zirconium titanate (ZrTiO₄) (P-4m2), at 6 GPa / HSE06 / calculated band gap: 4.01 eV [lab value: ZrTiO4 (alloy, Pbcn) at ambient pressure: band gap 3.65 eV (diffuse reflectance at room temperature)]